DFT results

## NiAs-type ScTe (space group P63/mmc), -2.4% uniaxial strain along [11-20]
MACE-MPA-0 (machine-learned potential) results
cell volume per atom: 25.3 Å³/atom

## CsRb3P2Br10 (space group Pmm2), P = 1 GPa
DD-PBE0+SOC results
calculated band gap: 4.03 eV

## LiCoSi2O6 (space group R3)
HSE06 results
cell volume per atom: 7.8 Å³/atom

## t-selenium
r2SCAN+D3(BJ) results
K0: 19 GPa
observed: bulk modulus = 8.3 GPa (298 K)

## RuCo2CuAl4 (space group I4/mmm), +1.5% (001) biaxial strain
r²SCAN results
a-axis lattice constant: 4.004 Å
length of lattice vector c: 12.27 Å
mass density: 6.590 g/cc
mean NN distance: 2.465 Å
shortest center-to-vertex distance in the Co coordination polyhedron: 2.425 Å
maximum first-shell bond length around cobalt: 2.500 Å

## RbKPb2Sb2 (space group P3m1)
PBEsol results
remark: doubtful
mean electronic dielectric constant ε∞: 13.74
polarization-averaged long-wavelength refractive index: 3.707

## C4H9NO4Se (space group Pc), +1.6% biaxial strain in the (001) plane
DD-r2SCANH results
calculated band gap: 7.28 eV

## KUCuS3 (space group Cmcm)
PBEsol results
mass density: 5.340 g/cc
mean NN distance: 2.505 Å
a-axis lattice constant: 3.878 Å
cell length b: 13.88 Å
length of lattice vector c: 10.09 Å
average S-site bond length (first coordination sphere): 2.313 Å
observed: a = 3.971 Å (single crystal, 293 K, single-crystal X-ray diffraction, on the paper's own axes)

## Zr2TiWSi4 (space group Pm), +0.75% (001) biaxial strain
PET-OMat-S (machine-learned potential) results
strain energy: 1.782 meV/atom
mean in-plane stress σ∥ (positive = tensile): 2.315 GPa

## Pd5AuCu8 (space group Amm2), P = 2.5 GPa
MACE-MPA-0 (machine-learned potential) results
cell volume per atom: 13.5 Å³/atom

## C12H12N2Te2 (space group P-1), uniaxially strained by +2.4% along [001], zero transverse strain
rVV10 results
hole effective mass (harmonic mean over directions): 1.171 m_0
strain energy: 0.379 meV/atom
axial stress under uniaxial loading (tensile positive): 0.417 GPa

## C24H20Si (space group P-421c), -0.5% (110) biaxial strain
r2SCAN+D3(BJ) results
CBM effective mass: 1.81 m_0

## WB2 (space group R-3m)
r²SCAN results
ΔEf: -0.33 eV atom⁻¹

## In2CS (space group P-4m2)
PET-OMat-S (machine-learned potential) results
remark: without LO-TO splitting
maximum zone-center phonon frequency (no LO-TO splitting): 536 cm-1

## C5H8Te3 (space group C2/c), P = 2 GPa
r2SCAN+rVV10 results
calculated band gap: 0.81 eV

## PbZrSi2O7 (space group C2)
r²SCAN results
remark: doubtful
hole effective mass (harmonic mean over directions): 1.815 m_0

## Y4HfGe3O14 (space group R-3m)
PBEsol results
ΔEf: -2.95 eV atom⁻¹

## ScGa2AlN4 (space group I-4)
LDA results
remark: doubtful: it includes the strain energy of another functional's geometry
ΔEf: -1.19 eV atom⁻¹

## LaCoPtSi2 (space group P4/nmm), ferromagnetic
HSE06 results
magnetization M: 0.15 μ_B/atom

## Ba2HfFeO6 (space group Fm-3m)
r²SCAN results
remark: doubtful; without LO-TO splitting
maximum zone-center phonon frequency (no LO-TO splitting): 730 cm-1

## InBiSe2 (space group Cm)
PBEsol results
cell volume per atom: 27.2 Å³/atom

## Ba2PtCuSb2 (space group P-6m2), +3% biaxial strain in the (0001) plane
MN12-SX results
density of electronic states g(E) within roughly 0.2 eV on either side of the Fermi level: 0.407 states/eV per atom

## Zr3Fe2Cu (space group Cmmm), +2% (001) biaxial strain
EAM (force field) results
cell volume per atom: 16.0 Å³/atom

## tetragonal scheelite bismuth vanadate (space group I41/a), uniaxially strained by -3% along [001], zero transverse strain
r²SCAN results
hole effective mass (harmonic mean over directions): 1.079 m_0
strain energy: 7.141 meV/atom
axial stress under uniaxial loading (tensile positive): -6.213 GPa